First-principles data

crystal & space group & case & theory & remark & result & measured \\
\hline
Bi1 Cd1 Li2 Mg1 Sb1 & No. 25 & +5.4% shear strain between [001] and [100] & DFT-HSE06 & - & lowest zone-centre optic mode frequency (negative when imaginary) 49.72 cm^-1 & - \\
Sn2Ge3S2Te3 & Cm & -1% uniaxial strain along [100] & DFT-PBEsol & without LO-TO splitting & ω_max(Γ) 230 cm^-1 & - \\
B1 Pt2 & No. 58 & - & PET-OMat-S (machine-learned potential) & without LO-TO splitting & ω_max(Γ) 595 cm^-1 & - \\
Cd1 Se4 Sn3 & No. 123 & +4.5% shear strain between [100] and [001] & DFT-HSE06 & - & calculated energy band gap 0.00 eV & - \\
Ge1 In2 Mg1 N4 & No. 121 & - & AM05 & - & volume per atom 13.8 A^3/atom & - \\
Cu1 La2 Li1 O2 S2 & No. 115 & -1.6% biaxial strain in the (100) plane & DFT-HSE06 & - & calculated minimum direct band gap 3.268 eV & - \\
Nb1 V1 W1 & No. 164 & +3.6% shear strain between [0001] and [1-100] & DFT-r2SCAN & without LO-TO splitting & ω_max(Γ) 274 cm^-1 & - \\
As3 In5 P2 & No. 8 & - & r²SCAN+D3(BJ)-ATM & - & formation energy -0.37 eV per atom & - \\
C2 Li1 O2 & No. 12 & +1% biaxial strain in the (010) plane & DFT-HSE06 & - & maximum first-shell bond length around oxygen 1.249 Å; perpendicular strain ε⊥ along the (010) normal -0.521 % & - \\
Ag2 Cu1 Pt3 & No. 164 & - & LDA+SOC & - & N(E) within ~0.2 eV of EF 0.450 states/eV per atom & - \\
potassium hydrosulfide & No. 11 & +2.4% biaxial strain in the (001) plane, other dimensions held & PET-OMAD-S (machine-learned potential) & - & strain energy 2.990 meV per atom; ⟨σ∥⟩ (tension positive) 0.840 GPa & - \\
LiF & Fm-3m & +0.8% biaxial strain in the (110) plane & DFT (LDA) & - & volume per atom 7.8 A^3/atom & unstrained LiF (Fm-3m): volume = 8.17 Å³/atom (diffraction) \\